{"formula": "As2S3", "sg": "P-1", "lab value": "As2S3 (amorphous): optical gap = 2.34 eV (optical absorption)", "xc": "sX-LDA", "calculated band gap [eV]": 2.36}
{"formula": "Ir7Sn", "sg": "Fm-3m", "case": "[110] axis strained uniaxially by +0.8%", "xc": "GFN1-xTB (tight binding)", "energy relative to the unstrained cell [meV/atom]": 1.092, "uniaxial stress, positive in tension [GPa]": 2.581}
{"formula": "Ga5N2P2Sb", "sg": "I-4m2", "xc": "HSE06", "remark": "doubtful: it includes the strain energy of another functional's geometry", "formation energy [eV/atom]": -0.14}
{"formula": "Al6NP3As2", "sg": "Pm", "xc": "GFN1-xTB (tight binding)", "remark": "without LO-TO splitting", "highest zone-center phonon [cm-1]": 475}
{"formula": "C6H8O2", "sg": "C2/c", "case": "at 2 GPa", "lab value": "C6H8O2 (C2/c) at ambient pressure: volume = 9.31 Å³/atom (150 K, diffraction)", "xc": "r2SCAN+rVV10", "volume [Å³/atom]": 7.7}
{"formula": "SnPo", "sg": "F-43m", "xc": "LDA", "formation energy [eV/atom]": 0.19}
{"formula": "CoPtPd2", "sg": "I-4m2", "xc": "EAM (force field)", "remark": "without LO-TO splitting", "highest zone-center phonon [cm-1]": 230}
{"formula": "BaLaTi2C5", "sg": "P4/mmm", "xc": "PBEsol", "formation energy [eV/atom]": 0.44}
{"formula": "Zr2HfS2Se4", "sg": "P3m1", "xc": "rev-vdW-DF2", "volume [Å³/atom]": 24.1}
{"formula": "Mg2Sc2O5", "sg": "P63/mmc", "xc": "MS2", "calculated smallest direct gap [eV]": 3.847}
{"formula": "YScO4", "sg": "Cm", "case": "+0.5% equibiaxial strain in (001)", "xc": "PBEsol", "remark": "doubtful", "electron effective mass [m_e]": 4.71}
{"formula": "Fe2Pd5", "sg": "C2/c", "case": "-2.4% uniaxial strain along [010], other dimensions held", "xc": "PBEsol", "remark": "doubtful", "energy relative to the unstrained cell [meV/atom]": 8.053}
{"formula": "UReB3", "sg": "P63/mmc", "case": "+2.4% equibiaxial strain in (0001)", "lab value": "unstrained UReB3 (P63/mmc): volume = 11.40 Å³/atom (diffraction)", "xc": "r2SCAN+SOC", "volume [Å³/atom]": 11.8}
{"formula": "Y3GaO6", "sg": "Cmc21", "case": "pressurized to 5 GPa", "xc": "r2SCAN", "volume [Å³/atom]": 12.9}
{"formula": "Sr2CoGe", "sg": "R3m", "xc": "MACE-MPA-0 (machine-learned potential)", "remark": "without LO-TO splitting", "highest zone-center phonon [cm-1]": 204}
{"formula": "BaAl4", "sg": "I4/mmm", "case": "-1.5% equibiaxial strain in (001)", "xc": "PBEsol", "volume [Å³/atom]": 22.4}